DFT results

Cu1 Mg2 [No. 70]
functional: r2SCAN
volume: 17.7 Å³ per atom
expt.: volume 18.22 Å³/atom (diffraction)

Ni3IrSb8 [P2/m]
functional: r2SCAN
formation energy: -0.24 eV per atom